DFT (r2SCAN) gives Hf2Ni (C2/m) a minimum site-exchange energy of two unlike atoms of 1.55 eV.

DFT (r2SCAN) gives Sc3ReO(100) (C2/m, monoclinic) a surface energy σ of 1.39 J/m2.

vdW-DF-cx predicts that Mg2P2Se6 (R-3, rhombohedral) has a volume of 23.6 A^3/atom. As measured, it has a volume of 23.91 Å³/atom (diffraction).

DFT (r2SCAN) gives ZnHfO3 (R-3c) a formation energy from the elements of -2.88 eV atom⁻¹.

DFT (r2SCAN) gives the (210) surface of LuY17Bi6O36 (P1) (remark: may be polar) a surface energy σ of 1.12 J/m2.

the study of doping limits (r2SCAN, against HSE06's band edges) predicts that Ti4SnO10 (P-1, triclinic) has an EC − EF at the n-type doping limit of 0.17 eV and a lowest Fermi level attainable by p-type doping, referenced to the VBM of 1.54 eV.

DFT (r2SCAN) gives CuMn2Te4 (Fd-3m) a calculated energy gap of 0.00 eV.

DFT (r2SCAN) predicts that the (110) surface of ZnRuO4 (P2/c) has a work function φ of 6.34 eV.

r2SCAN, without spin-orbit coupling, at 300 K gives GaGeO3 (P-31m, trigonal) a DOS effective mass of electrons mde of 0.30 m_e and a valence-band DOS effective mass of 1.89 m_e.

DFT (r2SCAN) gives Y4HfN5(31-2) (C2/m, monoclinic) a work function φ of 1.79 eV.

DFT (r2SCAN) predicts that Lu2(HPO3)3 (Pnma, orthorhombic) has a ρ of 5.33 g cm⁻³, an energy above the convex hull of competing phases of 107 meV per atom and an atomization energy per atom of 5.41 eV atom⁻¹.

DFT (r2SCAN) predicts that Hf14ZrTaO32(10-2) (P1, triclinic) has a surface energy σ of 1.58 J/m2.

r2SCAN+U ΔSCF, scaled to measurement gives BaTa2O6 (P-31m, trigonal) a predicted lowest Ce³⁺ 4f → 5d excitation energy of 4.13 eV.

DFT (r2SCAN) predicts that Sc5Co (C2/m, monoclinic) has an incompressibility of 60 GPa.

r2SCAN+U gives M-type hexaferrite BaFe12O19 an OH* binding free energy ΔG_OH of 1.45 eV, an OER overpotential of 0.84 V and a ΔG_O* − ΔG_OH* of 2.07 eV.

DFT (r2SCAN) gives a neutral vacancy on the O sublattice (VO) in Cu2CoO3 (Pmmn, orthorhombic) (O-rich) a ΔEf of 2.78 eV.

DFT (r2SCAN) gives full-Heusler Sr2AuBi a volume of 31.6 A^3/atom.

DFT (r2SCAN) predicts that Re3Fe13(120) (Amm2, orthorhombic) has a surface energy σ of 2.85 J/m2.

DFT (r2SCAN) gives Ag8Zn4In (C2/m, monoclinic) a G-modulus of 25 GPa and a tensile modulus of 70 GPa.

r2SCAN+U predicts that BaNpO4 (Pbcm, orthorhombic) has a magnetic moment of 0.00 Bohr magnetons per atom.

HSEsol predicts that ZnSc2O4 spinel has a calculated direct gap Eg^dir of 4.88 eV, a ρ of 4.48 g cm⁻³ and an energy above the convex hull of competing phases of 40 meV per atom.

hybrid DFT (HSE06) predicts that Be8Cd7PbSn16P32 (P-4) has a ρ of 4.53 g cm⁻³ and an energy above the convex hull of competing phases of 63 meV per atom.

r2SCANh predicts that TlCu15Zn8Ge8S32 (P-4, tetragonal) has a volume of 19.0 A^3/atom.

r2SCAN+rVV10 gives Y3Cu3Sb4(411) (I-43d, cubic) (remark: may be polar) a surface energy σ of 1.33 J/m2.

HSEsol predicts that BiCu8In4Al4Te15 (P1) has a magnetic moment of 0.01 Bohr magnetons per atom.

hybrid DFT (HSE06) predicts that Co2P5O16 (P2/c, monoclinic) has a calculated energy gap of 0.46 eV.

DFT (r2SCAN) gives Ti2Rh5Al (Pbam, orthorhombic) an incompressibility of 231 GPa.

DFT (r2SCAN) predicts that SrGa2B2O7 (Cmcm) has a magnetic moment of 0.00 Bohr magnetons per atom.

r2SCAN+rVV10 predicts that ZnHfB4C16N16 (P-3m1, trigonal) has an incompressibility of 20 GPa.

r2SCAN+rVV10 predicts that GdRh3B (Pm-3m) has a magnetic moment of 1.27 Bohr magnetons per atom. In the lab, GdRh3B (Pm-3m) shows a saturation moment per atom of 1.374 μB (cubic perovskite, ceramic, 2 K, isothermal magnetisation).

DFT (r2SCAN) predicts that the (103) surface of CePd2Ge2 (I4/mmm) has a work function φ of 4.02 eV.

DFT (r2SCAN) predicts that Pd6ZnBi (P4/mmm, tetragonal) has a formation energy from the elements of -0.29 eV atom⁻¹.